Simulation summary

NpCo2 [Fd-3m] | HSE12s | density of states within about 0.2 eV of the Fermi energy 0.461 states/eV per atom
Ru4SiGe [Pmc21] | DFT-HSE06 | ΔE_f -0.4 eV atom⁻¹
CuAlTe2 [I-42d], -1.5% strain applied along the [001] axis | DFT-HSE06 | calculated lowest direct band-gap energy E_dir 2.203 eV | reciprocal of the direction-averaged inverse hole effective mass 0.314 m0; vs lab value: unstrained CuAlTe2 (chalcopyrite, I-42d): band gap 2.06 eV (300 K)
Sc2W2BC2 [P1], biaxially strained by -0.8% in the (001) plane | DFT-HSE06 | calculated energy gap 0.0 eV
CrRh6Ag [P4/mmm] | MS-PBEl | atomic volume 14 Å³/atom
PbVS3 [Cmc21], antiferromagnetic order between adjacent (100) planes | DFT-r2SCAN | calculated energy gap 0.5 eV
Mn2ZrCSi [Cmcm], ISPIN = 1 | DFT-r2SCAN | atomic volume 12 Å³/atom
Mg2SnSiN4 [I-42m] | MACE-MPA-0+D3(BJ) (machine-learned potential) | C44 99.62 GPa | ν_VRH 0.284
Cu2Co2PtAl5 [C2/m] | DFT-PBEsol | density 7.623 g/cm³ | mean distance to the closest neighbouring atom 2.478 Å | a-axis length 12.57 Å | unit-cell edge length b 4.096 Å | lattice parameter c 5.084 Å | angle β between the conventional lattice vectors a and c 106.9 °
Pd5Cu4 [I4/mmm], -1% biaxial strain in the (100) plane | EAM (force field) | atomic volume 14 Å³/atom
NbNi5 [F-43m] | MACE-MPA-0 (machine-learned potential) | Voigt–Reuss–Hill shear modulus 105.6 GPa | Hill-averaged Young's modulus 275.3 GPa | C11 360.7 GPa | C12 170.3 GPa | C44 113.1 GPa | ν_VRH 0.304
Mo3Fe [Pm-3n] | HISS | total magnetic moment per atom 0.7 Bohr magnetons per atom
Pr2O3 [P-3m1], -3.6% biaxial strain in the (11-20) plane | MACE-MPA-0 (machine-learned potential) | atomic volume 16 Å³/atom; vs lab value: unstrained Pr2O3 (P321): volume 15.40 Å³/atom (diffraction)
Ru6CoAg [Pm-3] | MACE-MPA-0 (machine-learned potential) (remark: without LO-TO splitting) | highest-frequency Γ mode without LO–TO splitting 280 cm⁻¹
BaZnSn3 [I4mm] | SevenNet-l3i5 (machine-learned potential) | C11 36.79 GPa | C12 36.52 GPa | C13 33.68 GPa | C33 46.04 GPa | C44 5.79 GPa
ZrV2Te4 [C2/m] | AM05 | total magnetic moment per atom 0.0 Bohr magnetons per atom
Hf2Ir2Zn [P4/mbm] | DFT-r2SCAN | calculated energy gap 0.0 eV
Co7Au2 [P-31m], with the lattice vectors of Pd7Au2 | HSE12s | density of states within about 0.2 eV of the Fermi energy 0.424 states/eV per atom | spin polarization P close to the Fermi level -43.27 % | maximum local spin moment 2.571 Bohr magnetons
delafossite CuInO2, [0001], [11-20] shear strain component = +1.12% | r²SCAN+rVV10 | total energy per atom referenced to zero strain 0.093 meV per atom | σ_shear 0.197 GPa
Sr2PdAg [P4/mmm] | DFT-PBEsol | ΔE_f -0.4 eV atom⁻¹
Fe5PtCoNi3 [P4mm] | DFT-PBEsol | ΔE_f 0.0 eV atom⁻¹
Cd3STe2 [Imm2], biaxially strained by -2% in the (001) plane | DFT-PBEsol | atomic volume 30 Å³/atom
TaNbW6 [P4/mmm] | DFT-r2SCAN | a-axis length 4.527 Å | lattice parameter c 6.385 Å | density 17.47 g/cm³ | mean distance to the closest neighbouring atom 2.769 Å | shortest W–X distance (X in the first shell) 2.768 Å | distance from tungsten to the furthest atom in its first coordination sphere 2.771 Å
Al2TeO6 [P-31m] | DFT-HSE06 | calculated energy gap 3.8 eV
γ-InSe [R3m], -1.2% biaxial strain in the (10-10) plane | HSE06+D3 | calculated lowest direct band-gap energy E_dir 1.192 eV | total energy per atom referenced to zero strain 1.331 meV per atom | average of the two in-plane principal stresses (tension taken as positive) -0.630 GPa; vs lab value: unstrained InSe (rhombohedral, R3m): smallest direct gap 1.35 eV
Mn4Co5 [I4/mmm] | DFT-HSE06 | density of states within about 0.2 eV of the Fermi energy 0.214 states/eV per atom | spin polarization P close to the Fermi level -5.99 % | maximum local spin moment 3.782 Bohr magnetons
Zr2CrWTa4C8 [P-1] | DFT-HSE06 | density of states within about 0.4 eV of the Fermi energy 0.236 states/eV per atom | spin polarization P close to the Fermi level -6.91 % | maximum local spin moment 2.574 Bohr magnetons
Al2B3N3P2 [I-4m2] | PET-OMat-S (machine-learned potential) | atomic volume 10 Å³/atom
Sc5Sb4S [Immm], -0.8% strain applied along the [010] axis | DFT-r2SCAN | atomic volume 24 Å³/atom
Ni8CuRhAl10 [I4/mmm], +4.5% biaxial (001) strain at constant perpendicular cell length | DFT-r2SCAN | density of states within about 0.4 eV of the Fermi energy 0.442 states/eV per atom | total energy per atom referenced to zero strain 51.13 meV per atom | average of the two in-plane principal stresses (tension taken as positive) 13.59 GPa
BaVS3 [Pm-3m], pressure: 4 GPa | mBEEF | density of states within about 0.2 eV of the Fermi energy 0.683 states/eV per atom | spin polarization P close to the Fermi level 91.66 %
HfVSb [I4/mmm], biaxially strained by +0.5% in the (110) plane | DFT-PBEsol | atomic volume 19 Å³/atom